Simulation summary

Co₃Pt₂Ni₃ intermetallic (P4̄m2), +2% equibiaxial strain in (001) | PW91 | net magnetic moment μ 1.04 μ_B/atom
magnesium manganese telluride MgMnTe₂ (P4̄m2), ε_[001] = +1.2%, uniaxial | DFT-LDA | net magnetic moment μ 0.00 μ_B/atom
spinel CoCr₂O₄ | DFT (PBE) | net magnetic moment μ 0.43 μ_B/atom; vs observed: saturation moment per atom 0.0257 μB (spinel)
S3 Se1 V2, 2D sheet, both in-plane lattice constants changed by +1% | DFT (r2SCAN) | net magnetic moment μ 0.33 μ_B/atom
Cd2MnO4 (Fmmm), at 2.5 GPa | DFT (PBEsol) | net magnetic moment μ 0.00 μ_B/atom
WMn (Cmmm) | DFT (PBEsol) | net magnetic moment μ 0.62 μ_B/atom
Ca8 Ge2 O14 V1 (C2) | DFT (r2SCAN) | net magnetic moment μ 0.04 μ_B/atom
FePtNi₆ intermetallic (Cmcm), +1.5% equibiaxial strain in (010) | DFT (r2SCAN) | net magnetic moment μ 0.99 μ_B/atom
Li3Fe3PdO8 (R-3m) | DFT (r2SCAN) | net magnetic moment μ 1.00 μ_B/atom
manganese nickel arsenide MnNiAs (Pmm2) | DFT (PBEsol) | net magnetic moment μ 0.72 μ_B/atom
WVSeTe3 (P3m1), +1.2% biaxial strain in the (0001) plane | optB88-vdW | net magnetic moment μ 0.16 μ_B/atom
perovskite TiFeO₃ (Pnma) | DFT (PBEsol) (remark: not the ground state) | net magnetic moment μ 0.80 μ_B/atom
FePt₃Ni₂ intermetallic (Pmmm), +1% equibiaxial strain in (001) | DFT (PBE) (remark: doubtful) | net magnetic moment μ 0.91 μ_B/atom
MnFeCoSn intermetallic (F4̄3m) | DFT-LDA | net magnetic moment μ 1.03 μ_B/atom; vs observed: saturation moment per atom 1.025 μB (5 K, SQUID-VSM magnetometry)
lithium copper fluoride Li₃CuF₆ (Pna2₁) | LDA+U | net magnetic moment μ 0.20 μ_B/atom
MnO2 (Pnnm) | hybrid DFT (HSE06) | net magnetic moment μ 0.00 μ_B/atom